DFT results

Calculations on Ba5In4Te4S7 (Imm2) (on the r2SCAN+rVV10 structure) with PBE0 yield a computed band gap of 2.70 eV. When Ba5In4Te4S7 (Imm2) is measured, the band gap is 2.13 eV (optical absorption edge). Calculations on rock salt calcium monotelluride (Fm-3m) (r2SCAN+rVV10 optimized structure) with PBEsol-1/2 yield a computed band gap of 2.99 eV. As measured, it has an optical gap of 4.1 eV.